Calculated properties

PBEsol predicts that neutral antisite vanadium on the Sb sublattice in SbVC2 (space group R3m) (28-atom supercell) (remark: doubtful: the moment doesn't fit the electron count, so bands are partly filled on this k-mesh) has a net spin magnetic moment per cell of 1.167 μ_B and a largest single-site spin moment (m_max) of 0.252 μ_B. PBE predicts that neutral Al(In) (site 2 of 4) in ordered In0.5Al0.5N (space group P3m1) (48-atom supercell) has a mean radial displacement of the defect's first coordination shell (positive outward) of -0.218 Å and a largest displacement magnitude among host-lattice atoms of 0.272 Å. When Li2O (Fm-3m) is measured, a = 4.606 Å (neutron scattering) and the density is 2.013 g/cm³ (given as specific gravity). PBEsol gives alpha-lithium oxide a unit cell dimension a of 4.577 Å, a density of 2.070 g/cm³, a mean distance to the closest neighbouring atom of 1.982 Å and a minimum distance between any two atoms of 1.982 Å. LDA predicts that dititanium carbide (space group Fd-3m) has a density of states within about 0.4 eV of the Fermi energy of 0.511 states/eV per atom. HSE06+D3(BJ) predicts that a (100)-oriented surface of Ga2Al3P2As3 (space group Imm2) (film 8.0 angstroms in thickness) has a computed electronic band gap of 1.91 eV. Experimentally, TiO2 (P42/mnm) has a volume of 10.39 Å³/atom (300 K, diffraction). SevenNet-l3i5 (machine-learned potential) predicts that TiO2(B) (space group C2/m) has a V/N of 12.2 Å³ per atom. r2SCAN predicts that a (11-20)-oriented surface of ordered MgS0.8Se0.2 (space group R3m) (film 6.0 angstroms in thickness) has a computed electronic band gap of 3.48 eV. PBEsol predicts that the (010) surface of PdNiSi2 (space group Pmn21) (16.1 Å film) has a work function φ of 4.85 eV. MACE-MPA-0 (machine-learned potential) predicts that neutral Pd(Si) (next to 3 Ni and 6 Pd) in PdNiSi (space group P31m) (27-atom supercell, referenced to the pure elements) has an E_form of 1.70 eV. PBE predicts that Pb(Al) in WOs2Al (space group Fm-3m) (1 in every 8 substituted) has a unit cell dimension a of 6.208 Å, an avg. dopant–NN distance (8 neighbors) of 2.762 Å and a relative change in volume per atom of 2.290 %. Experimentally, W0.5Mo0.5Se2 (monolayer, P63/mmc) has an optical gap of 1.57 eV (monolayer, 300 K, photoluminescence). PBE+D3(BJ) gives neutral H(i) in ordered W0.5Mo0.5Se2 (space group P-6m2) (24-atom supercell) a computed largest spacing between adjacent energy levels near the Fermi level of 0.508 eV and a computed HOMO-LUMO gap of 0.000 eV. PBE predicts that the (11-20) surface of Hg2STe (space group R3m) (6.6 Å film) has an ionisation energy of 5.17 eV.